Calculated properties

VHfC (Pnma)
functional: DFT-PBE
V/N: 14.1 Å³ per atom

CoVSi (Pnma), +1% biaxial strain in the (001) plane
functional: DFT-PBE
lattice constant a: 6.017 Å
lattice constant b: 3.587 Å
c lattice constant: 6.776 Å
calculated density: 6.266 g/cc
mean nearest-neighbor separation: 2.340 Å
smallest first-neighbour distance of cobalt: 2.250 Å
measured: CoVSi (Pnma): a = 5.954, b = 3.596, c = 6.856 Å (293 K, diffraction, on the paper's own axes)